Computed values

Calculations on AgCa2GaSe4 (I-42m) with r²SCAN yield a mean electron effective mass of 0.23 m_e. With LDA, we obtain for Pb2CdI6 (P-31m) (at a pressure of 1.5 GPa) a volume of 34.7 Å³/atom. With PET-MAD-S 1.6 (machine-learned potential), we obtain for MgSiO3 (C2/m) a lowest optical phonon at the zone centre (negative if imaginary) of 158.0 cm⁻¹, a mean lattice thermal conductivity at 300 K of 25.74 W/(m K) and a mean lattice thermal conductivity at 300 K with a single isotope of each element of 26.31 W/(m K). Experiment gives MgSiO3 (enstatite, Pbca) a thermal conductivity of 4.5 W/(m K) (298 K, average of literature measurements, mostly 20-35 C). With HSE06, we obtain for CoB (Cmcm) a volume of 7.5 Å³/atom. When CoB (Pnma) is measured, the volume is 7.86 Å³/atom (diffraction). With HSE06+D3(BJ), we obtain for Ti2HgCl4 (C2/m) (at a pressure of 1 GPa) a calculated band gap of 0.56 eV. Calculations on Ag7In (Fm-3m) with r²SCAN yield an electron-phonon coupling constant λ of 0.201 and an electrons' mean free path at 300 K of 28.61 nm. Calculations on MgBe2Zn2Se5 (R3m) with PBEsol yield a formation energy of -0.77 eV/atom. Calculations on In3Al3P2Sb4 (P3m1) (at a pressure of 1.5 GPa) with r²SCAN yield a lattice constant a of 4.297 Å, a lattice constant c of 21.27 Å, a density of 4.757 g/cm³, a mean distance to the nearest neighbour of 2.570 Å, a shortest distance from Al to its first shell of neighbours of 2.367 Å and a longest distance from Al to its first shell of neighbours of 2.661 Å. With r²SCAN, we obtain for In3Al3N2As4 (P3m1) (remark: without LO-TO splitting) a highest zone-center phonon frequency of 724 cm-1. Calculations on K2Li2TiSe4 (C2/m) with PBEsol yield a volume of 22.5 Å³/atom. Calculations on Cd5MgS4Se2 (Pmm2) with WC yield a formation energy of -0.74 eV/atom. Calculations on TiNi2Si2 (I4/mmm) with N12 yield a formation energy of -0.86 eV/atom. Calculations on TaZrCN (R3m) with r²SCAN yield a phonon-limited resistivity at 300 K of 20.2 μΩ cm. Calculations on WAl2Cu (P4/mmm) (same cell size and shape as WPt2Cu) with r²SCAN yield a mean distance to the nearest neighbour of 2.653 Å and a mean distance from the Al site to its 12 nearest neighbours of 2.735 Å. Calculations on CGe2Pb4Si (I-42m) with PET-MAD-S 1.6 (machine-learned potential) yield an elastic Debye temperature of 193.9 K. Calculations on NaInZrF6 (P312) (same cell size and shape as NaInTiF6) with PBEsol yield a calculated smallest direct gap of 4.098 eV. With r²SCAN, we obtain for Cu2Al3 (P-3m1) (+2.4% shear strain between [11-20] and [0001]) a lowest optical phonon at the zone centre (negative if imaginary) of 129.6 cm⁻¹. Calculations on La3AlS (Pm-3m) with HSE06 (remark: without LO-TO splitting) yield a highest zone-center phonon frequency of 367 cm-1. With PBEsol, we obtain for Fr2WOCl5 (I4mm) (at a pressure of 8 GPa) a density of states within about 0.2 eV of the Fermi level of 0.315 states/eV per atom. With HSE06, we obtain for K3NaAg2Te3 (Amm2) a formation energy of -0.82 eV/atom. Calculations on Ta2V4N3 (C2/m) with PBEsol yield a bulk modulus of 287 GPa. Calculations on Pt2P3N (P21) with PBEsol yield a formation energy of -0.45 eV/atom. With HSE06, we obtain for Cs2FeCdC6N6 (Fm-3m) a lattice constant a of 10.78 Å, a density of 3.130 g/cm³, a mean distance to the nearest neighbour of 1.618 Å, a shortest distance from N to its first shell of neighbours of 1.167 Å and a longest distance from N to its first shell of neighbours of 1.167 Å. Calculations on Na2TeSOF4 (Cm) with SevenNet-l3i5+D3(BJ) (machine-learned potential) (remark: without LO-TO splitting) yield a highest zone-center phonon frequency of 847 cm-1. Calculations on zinc-blende GaN (F-43m) with WC yield a calculated band gap of 1.66 eV. In experiments on GaN (F-43m), the band gap is 3.3 eV (zincblende, low temperature). With evGW0@r²SCAN, we obtain for LiAgO2 (C2/c) a calculated smallest direct gap of 3.220 eV. Calculations on Rb2ICl (Amm2) with HSEsol yield a mean electron effective mass of 0.37 m_e. With HSE06, we obtain for Ag3AsO4 (P-43n) (under biaxial strain of +3% in the (001) plane) a calculated smallest direct gap of 1.366 eV. In the lab, unstrained Ag3AsO4 (P-43n) shows a band gap of 1.55 eV (powder, diffuse reflectance). Calculations on SrCaAg2 (P4/mmm) with PBEsol+SOC (remark: doubtful: the k-mesh, or the interpolation on it, may be too coarse) yield a mean Fermi velocity of 4.931 10⁵ m/s. With PET-OMat-S (machine-learned potential), we obtain for AlAsO4 (F-43m) a shear modulus (Hill average) of 31.37 GPa, a Young's modulus (Hill average) of 85.57 GPa, an elastic constant C11 of 126.6 GPa, an elastic constant C12 of 94.01 GPa, an elastic constant C44 of 48.53 GPa and a Poisson's ratio (Hill average) of 0.364. With PET-OMat-S (machine-learned potential), we obtain for Ga5NAs4 (Imm2) an elastic Debye temperature of 338.7 K. Calculations on MgPbSnS3 (P3m1) with GLLB-SC yield a calculated smallest direct gap of 1.082 eV.